Within HSE12, the (100) surface of AlFrPo2 (C2/c) (11.2 Å film) is found to have a computed minimum direct band gap of 2.166 eV.
Nb5W3 (P4/mmm) was studied in DFT-PBEsol, where its V/N equals 17 A^3/atom.
Within r2SCAN+rVV10+SOC, the (100) surface of In5Ir2Ba (Immm) (10.9 Å film) (remark: doubtful: it includes the strain energy of another functional's geometry) is found to have a surface energy σ of 1.1 J/m².
A neutral Al-site vacancy (site 1 of 3) in Al5AgTi4 (P4/mmm) (40-atom cell, from the pure elements) was studied in DFT (r2SCAN), where its formation enthalpy equals 3.0 eV.
The (010) surface of ZnSr2NAs (P2_1/m) (8.0 Å film) was studied in hybrid DFT (HSE06), where its electron affinity χ equals 2.4 eV.
Li2KAs (Pmmn) was studied in DFT-PBEsol, where its B0 equals 21 GPa.
The (11-20) surface of Mg7In2 (P-31m) (8.3 Å film) was studied in hybrid DFT (HSE06), where its computed bandgap energy equals 0.0 eV.
The (11-20) surface of β-USi2 (P6/mmm) (4.0 Å film) was studied in DFT-PBEsol, where its total magnetic moment per atom equals 0.6 μB/atom.
Within MS2, Pb3Cd5S2Se2Te4 (Fmmm) is found to have a computed bandgap energy of 0.0 eV.
Neutral antisite Ag on the Pd sublattice (6-fold site) in AgPdO2 (C2/m) (24-atom cell) was studied in DFT (r2SCAN), where its computed HOMO-LUMO energy gap ΔEHL equals 0.000 eV.
Sn3TaSSe7 (Pm) was studied in rVV10, where its B0 equals 33 GPa.
Within hybrid DFT (HSE06), substitutional Hg on the Ga site (site 2 of 3) in Ga6Fe6Sc (C2/m) (1 in 12) (remark: doubtful: it includes the strain energy of another functional's geometry) is found to have an energy of substitution of 1.2 eV.
Within HLE16, the (001) surface of MgZnTe2 (Pnma) (11.5 Å film) is found to have an electron affinity χ of 3.6 eV.
Within hybrid DFT (HSE06), In2Sr3P4 (Pnnm) is found to have a unit cell dimension a of 6.940 Å, a lattice parameter b of 16.30 Å and a unit-cell parameter c of 4.294 Å. Measurements on In2Sr3P4 (Pnnm) find a = 6.828 Å (crystal structure determination, on the paper's own axes).
CaSr2BN3 (P4/mmm) was studied in r2SCAN+SOC (remark: doubtful: it includes the strain energy of another functional's geometry), where its formation enthalpy equals -1.1 eV per atom.
A (10-10) film of MgZrAl (about 14 Å thick (on the ordered crystal's own axes)) was studied in DFT-PBEsol, where its computed bandgap energy equals 0.0 eV.
A neutral S-site vacancy (site 3 of 3) in Zn2SSe (P1) (36-atom cell, from the pure elements) was studied in r2SCAN+D4 (remark: doubtful: it includes the strain energy of another functional's geometry), where its formation enthalpy equals 4.3 eV.
Substitutional Sb on the P site in strontium borophosphate (P3_1) (1 in 9) was studied in DFT (r2SCAN), where its unit cell dimension a equals 6.892 Å, its unit-cell parameter c equals 6.864 Å, its ⟨dNN⟩ (dopant site, 4-fold coordination) equals 1.872 Å and its volumetric strain based on volume per atom equals 1.797 %.
Within SevenNet-0 (machine-learned potential), a neutral Ba-site vacancy in AgBaSi (Immm) (24-atom cell, from the pure elements) is found to have a formation enthalpy of 2.6 eV.
A neutral O-site vacancy (site 7 of 7) in sodium pyrosulphate (P-1) (44-atom cell, from the pure elements) was studied in DFT-PBEsol, where its formation enthalpy equals 2.4 eV.
Within DFT (LDA), neutral antisite S on the Se sublattice (site 4 of 4) in Ge6SSe4Te (P3m1) (36-atom cell, from the pure elements) (remark: doubtful: it includes the strain energy of another functional's geometry) is found to have a formation enthalpy of -0.3 eV.
The (100) surface of AlCuCr (P4/nmm) (8.8 Å film) was studied in hybrid DFT (HSE06), where its near-Fermi-level density of states (DOS, window half-width ≈ 0.2 eV) equals 0.409 states/eV per atom.
Substitutional Zr on the Ru site in FeSi-type RuGe (1 in 16) was studied in hybrid DFT (HSE06) (remark: doubtful: the moment doesn't fit the electron count, so bands are partly filled on this k-mesh), where its computed HOMO-LUMO energy gap ΔEHL equals 0.000 eV, its net μ_spin per cell equals 1 μB and its largest atomic spin magnetic moment equals 0.153 μB.
Ni3CdO4 (Pm-3n) was studied in revTPSS (remark: doubtful: it includes the strain energy of another functional's geometry), where its formation enthalpy equals -0.8 eV per atom.